Calculated properties

K2NiF4-type CrO₄Sr₂ (spins parallel) was studied in DFT (r2SCAN), where its computed band-gap energy equals 0.00 eV. Experimentally, CrO4Sr2 (I4/mmm) has a band gap of 0.3 eV (film, in-plane optical conductivity).
CoMn7B4 (Amm2) was studied in DFT (r2SCAN) (remark: doubtful), where its net spin moment equals 0.64 μB per atom.
Within SevenNet-0 (machine-learned potential), PbS₃SnZn (I4mm) (remark: without LO-TO splitting) is found to have a highest optical phonon frequency at Γ of 279 1/cm.
Br₂Fr₃H (P3̄m1) (on the lattice of Fr3HCl2) was studied in PET-MAD-S 1.6+D3(BJ) (machine-learned potential), where its compression modulus equals 14 GPa.